Computed values

ferroelectric LiNbO₃ (R3c, no. 161) | HSEsol | computed widest gap near the Fermi level: 5.088 eV | computed gap between filled and empty levels: 5.088 eV; vs observed: band gap = 4.0 eV (approximate value)
Hf₂S₁₀Sn₂Zr (Cm, no. 8) | HSE06+D3(BJ) | computed widest gap near the Fermi level: 1.323 eV | computed gap between filled and empty levels: 1.323 eV
delafossite AgAlO₂ (R3̄m, no. 166) | TASK | computed widest gap near the Fermi level: 2.353 eV | computed gap between filled and empty levels: 2.353 eV; vs observed: optical gap = 3.6 eV (powder, diffuse reflectance)
2H-AlCuO₂ | DD-RSH-CAM | computed widest gap near the Fermi level: 4.410 eV | computed gap between filled and empty levels: 4.410 eV
Ga3AlP4 (I212121), neutral P vacancy (next to 4 Ga), 32-atom cell | DFT-HSE06 (remark: doubtful) | computed widest gap near the Fermi level: 0.520 eV | net spin moment of the cell: 1 μB
orthorhombic N₂SiZn (Pna2₁, no. 33), In-on-Zn substitution (In_Zn), site fraction 1/8 | DFT-HSE06 | computed widest gap near the Fermi level: 3.935 eV | computed gap between filled and empty levels: 0.000 eV
monoclinic Cu₂S₃Si, In-on-Si substitution (In_Si), site fraction 1/6 | DFT (LDA) | computed widest gap near the Fermi level: 1.260 eV | computed gap between filled and empty levels: 0.000 eV; vs observed: undoped Cu2S3Si (Cc): band gap = 2.56 eV (powder)
CsF₃Sr (R3̄c, no. 167) | PBE0 | computed widest gap near the Fermi level: 9.169 eV | computed gap between filled and empty levels: 9.169 eV
C₂LiO₆Sc (R3̄, no. 148), B-on-C substitution (B_C), site fraction 1/8 | GW (G0W0 from r2SCAN) | computed widest gap near the Fermi level: 4.854 eV | computed gap between filled and empty levels: 2.074 eV
Al₄SSe₂Te (P3m1, no. 156) | DFT (LDA) | computed widest gap near the Fermi level: 0.627 eV | computed gap between filled and empty levels: 0.627 eV
InAl2As3 (P3m1) | DFT-HSE06 | computed widest gap near the Fermi level: 1.634 eV | computed gap between filled and empty levels: 1.634 eV
kesterite Cu₂MgSe₄Sn, S-on-Se substitution (S_Se), site fraction 1/16 | CAM-B3LYP+SOC | computed widest gap near the Fermi level: 3.680 eV | computed gap between filled and empty levels: 3.680 eV